DFT results

Crystal & Symmetry & Case & Functional & Result & measured \\
\hline
Pt7Pd & Fm-3m & at 12 GPa & GW (G₀W₀@PBEsol) & mean density of states in a window of roughly ±0.2 eV centred on E_F 1.649 states/eV per atom & - \\
rhombohedral Sr3Rh7Cu2 & R-3m, rhombohedral & external pressure of 5 GPa & DFT (PBEsol) & computed band-gap energy 0.00 eV & - \\
β-TeO2 & Pbca, orthorhombic & -1.6% uniaxial deformation along [001] & DD-r²SCANH & computed band-gap energy 4.06 eV & unstrained TeO2 (Pbca): optical gap = 3.7 eV (optical absorption) \\
β-cristobalite SiO2 & I-42d, tetragonal & biaxially strained by -2.4% in the (100) plane & PET-MAD-S 1.6 (machine-learned potential) & average volume per atom 14.2 Å3/atom & unstrained SiO2 (P3221): volume = 12.58 Å³/atom (298 K, diffraction) \\
orthorhombic FeCo2B & Pnma, orthorhombic & biaxially strained by -0.5% in the (100) plane & DFT (PBEsol) & magnetic moment 1.10 μ_B/atom & - \\
monoclinic Rb2BaZn2S4 & C2/m, monoclinic & - & DFT (PBEsol) & polycrystalline shear modulus in the Voigt-Reuss-Hill approximation 14.32 GPa; E_VRH 35.47 GPa; Poisson's ratio (Voigt–Reuss–Hill average) 0.238; aggregate compressional wave velocity V_P 3.349 km s⁻¹; aggregate shear-wave velocity V_S 1.963 km s⁻¹ & - \\
FeCo4Sn5 & P4/mmm & - & SevenNet-l3i5 (machine-learned potential) & average volume per atom 15.7 Å3/atom & - \\
EuZn & Pnma & - & HSE12s & computed band-gap energy 0.00 eV & - \\
monoclinic BaSrO4 & C2/m, monoclinic & external pressure of 16 GPa & HSE06 hybrid DFT & computed smallest direct gap 4.115 eV; median optical excitation energy 12.21 eV & - \\
monoclinic Sc6ZrTiO2 & Cm, monoclinic & with the lattice vectors of Sc6HfZrO2 & r2SCAN meta-GGA & bulk modulus B_0 82 GPa & - \\
tetragonal Cr3Re4 & I4/mmm, tetragonal & - & r2SCAN meta-GGA & mean density of states in a window of roughly ±0.2 eV centred on E_F 0.965 states/eV per atom & - \\
BaNa2SiS3Se & P1 & - & r2SCAN meta-GGA & optical absorption threshold at 10 per micron 4.210 eV; reflectivity at 589 nm 14.54 %; index of refraction n for 589 nm light 2.233; extinction coefficient at 589 nm 0.000; index of refraction n for 193 nm light 2.265; extinction coefficient at 193 nm 1.376 & - \\